monoclinic SrGeV2O8 (C2/c, monoclinic) | r²SCAN | electronic part of the relative permittivity (εel): 3.61 | phonon contribution to the static permittivity: 5.77 | refractive index n: 1.90 | Δn: 0.091 | normal-incidence reflectance below the band gap: 0.096 | electronic dipole polarizability: 18.3 Å³ per formula unit
monoclinic PdSiS3 (C2/m, monoclinic) | r2SCAN and r2SCAN+rVV10 | electronic part of the relative permittivity (εel): 6.56 | phonon contribution to the static permittivity: 0.96 | refractive index n: 2.56 | Δn: 0.771 | normal-incidence reflectance below the band gap: 0.192 | electronic dipole polarizability: 16.1 Å³ per formula unit
hexagonal AlVO4 (P6_3mc, hexagonal) | r²SCAN (remark: has imaginary modes) | electronic part of the relative permittivity (εel): 2.44 | refractive index n: 1.56 | Δn: 0.004 | normal-incidence reflectance below the band gap: 0.048 | electronic dipole polarizability: 9.74 Å³ per formula unit | maximum polar LO phonon wavenumber: 1083 cm-1
rhombohedral MnPSe3 (R-3, rhombohedral) | HSE | electronic part of the relative permittivity (εel): 6.69 | refractive index n: 2.59 | Δn: 0.551 | normal-incidence reflectance below the band gap: 0.196 | electronic dipole polarizability: 18.3 Å³ per formula unit
TeF4 (P212121) | HSE | electronic part of the relative permittivity (εel): 2.62 | refractive index n: 1.62 | Δn: 0.115 | normal-incidence reflectance below the band gap: 0.056 | electronic dipole polarizability: 5.92 Å³ per formula unit
triclinic Lu3Y13O24 (P1, triclinic) | r²SCAN | electronic part of the relative permittivity (εel): 3.78 | phonon contribution to the static permittivity: 8.99 | refractive index n: 1.94 | Δn: 0.002 | normal-incidence reflectance below the band gap: 0.103 | electronic dipole polarizability: 67.6 Å³ per formula unit
triclinic Ba3Ga4O9 (P-1, triclinic) | HSE | electronic part of the relative permittivity (εel): 3.08 | refractive index n: 1.76 | Δn: 0.017 | normal-incidence reflectance below the band gap: 0.075 | electronic dipole polarizability: 26.2 Å³ per formula unit
calcium titanate-type MgAl2O4 | HSE | electronic part of the relative permittivity (εel): 3.08 | refractive index n: 1.75 | Δn: 0.025 | normal-incidence reflectance below the band gap: 0.075 | electronic dipole polarizability: 5.82 Å³ per formula unit; vs measured: MgAl2O4 (Fd-3m): electronic permittivity = 3 (from n squared), refractive index = 1.718 (powder, at 589 nm, grain immersion)
3R-WS2 (R3m) | HSE | electronic part of the relative permittivity (εel): 10.3 | refractive index n: 3.21 | Δn: 1.302 | normal-incidence reflectance below the band gap: 0.275 | electronic dipole polarizability: 9.81 Å³ per formula unit; vs measured: electronic permittivity = 6.8 (3R, along c, from reflectance at 0.83 um, at liquid-nitrogen temperature); WS2 (P63/mmc): size of the birefringence = 1.31 (roughly, optically negative, for light of 1,550 nm, by spectroscopic ellipsometry, on exfoliated multilayer flakes); WS2 (layered, uniaxial, P63/mmc): refractive index = 2.44 (at 1550 nm, along c, spectroscopic ellipsometry)
clinopyroxene CaMgGe2O6 | r²SCAN | electronic part of the relative permittivity (εel): 3.20 | phonon contribution to the static permittivity: 5.75 | refractive index n: 1.79 | Δn: 0.039 | normal-incidence reflectance below the band gap: 0.080 | electronic dipole polarizability: 12.0 Å³ per formula unit
zinc blende CuCl (F-43m, cubic) | r²SCAN | electronic part of the relative permittivity (εel): 4.50 | phonon contribution to the static permittivity: 2.45 | refractive index n: 2.12 | Δn: 0.000 | normal-incidence reflectance below the band gap: 0.129 | electronic dipole polarizability: 4.94 Å³ per formula unit; vs measured: electronic permittivity = 3.61 (sphalerite), refractive index = 1.97 (typical value)
tetragonal CuGaCl4 (P-42c, tetragonal) | HSE | electronic part of the relative permittivity (εel): 2.97 | refractive index n: 1.72 | Δn: 0.050 | normal-incidence reflectance below the band gap: 0.071 | electronic dipole polarizability: 14.2 Å³ per formula unit
tetragonal SnSe2 (I-42d, tetragonal) | HSE | electronic part of the relative permittivity (εel): 6.56 | refractive index n: 2.56 | Δn: 0.124 | normal-incidence reflectance below the band gap: 0.192 | electronic dipole polarizability: 14.2 Å³ per formula unit; vs measured: SnSe2 (CdI2 type, P-3m1): size of the birefringence = 0.38 (single crystal, at 1000 nm); SnSe2 (P-3m1): electronic permittivity = 10.7 (in the basal plane, infrared reflectivity), refractive index = 2.88 (along c)
monoclinic BaZnTi2O6 (C2/c, monoclinic) | r²SCAN | electronic part of the relative permittivity (εel): 3.77 | phonon contribution to the static permittivity: 9.98 | refractive index n: 1.94 | Δn: 0.079 | normal-incidence reflectance below the band gap: 0.103 | electronic dipole polarizability: 17.7 Å³ per formula unit
SrErCuS3 (Cmcm) | HSE | electronic part of the relative permittivity (εel): 5.63 | refractive index n: 2.37 | Δn: 0.147 | normal-incidence reflectance below the band gap: 0.166 | electronic dipole polarizability: 18.6 Å³ per formula unit
C8H11NO7 (P-1) | HSE | electronic part of the relative permittivity (εel): 2.74 | refractive index n: 1.66 | Δn: 0.350 | normal-incidence reflectance below the band gap: 0.061 | electronic dipole polarizability: 19.4 Å³ per formula unit
rhombohedral In4SnS8 (R3m, rhombohedral) | HSE | electronic part of the relative permittivity (εel): 6.23 | refractive index n: 2.50 | Δn: 0.045 | normal-incidence reflectance below the band gap: 0.183 | electronic dipole polarizability: 46.9 Å³ per formula unit
monoclinic K2(OH)Br (P2_1/m, monoclinic) | r²SCAN | electronic part of the relative permittivity (εel): 2.40 | phonon contribution to the static permittivity: 3.27 | refractive index n: 1.55 | Δn: 0.014 | normal-incidence reflectance below the band gap: 0.046 | electronic dipole polarizability: 8.70 Å³ per formula unit
triclinic AgZrF6 (P-1, triclinic) | HSE | electronic part of the relative permittivity (εel): 2.43 | refractive index n: 1.56 | Δn: 0.140 | normal-incidence reflectance below the band gap: 0.048 | electronic dipole polarizability: 9.55 Å³ per formula unit
orthorhombic ScWO4 (Cmmm, orthorhombic) | HSE | electronic part of the relative permittivity (εel): 4.83 | refractive index n: 2.20 | Δn: 0.246 | normal-incidence reflectance below the band gap: 0.140 | electronic dipole polarizability: 9.40 Å³ per formula unit
orthorhombic Ca2MgSbAs (Cmc2_1, orthorhombic) | HSE | electronic part of the relative permittivity (εel): 8.28 | refractive index n: 2.88 | Δn: 0.018 | normal-incidence reflectance below the band gap: 0.235 | electronic dipole polarizability: 23.3 Å³ per formula unit
skutterudite ThOs4As12 | HSE | electronic part of the relative permittivity (εel): 19.8 | refractive index n: 4.45 | Δn: 0.000 | normal-incidence reflectance below the band gap: 0.401 | electronic dipole polarizability: 64.6 Å³ per formula unit
tetragonal MgRu2O6 (P4_2/mnm, tetragonal) | PBEsol+U | electronic part of the relative permittivity (εel): 15.0 | phonon contribution to the static permittivity: 12.3 | refractive index n: 3.87 | Δn: 0.302 | normal-incidence reflectance below the band gap: 0.347 | electronic dipole polarizability: 18.7 Å³ per formula unit
rhombohedral CsBO2 (R-3c, rhombohedral) | r²SCAN | electronic part of the relative permittivity (εel): 2.49 | phonon contribution to the static permittivity: 5.09 | refractive index n: 1.58 | Δn: 0.089 | normal-incidence reflectance below the band gap: 0.050 | electronic dipole polarizability: 5.98 Å³ per formula unit